Calculated properties

compound, symmetry, system, method, result, observed
Hf4CuSi3, "Pmm2, #25", -, r2SCAN+rVV10, volume 16.9 Å³ per atom, -
CaCd2, "Imma, #74", -, DFT (r2SCAN), magnetic moment 0.00 μB per atom, -
La2Ti2SiO9, "C2/m, #12", Ag interstitial defect, DFT (r2SCAN), binding energy of one added Ag atom -3.08 eV; volume that one added Ag atom takes up 16.5 Å³; change of the cell's net moment with one Ag atom added 1 μB, -
Sr2SiS4, P21/m, -, evGW0, calculated band gap 5.04 eV, "optical gap = 4.35 eV (roughly, the onset of absorption, at an unstated temperature, by diffuse reflectance, on a powder)"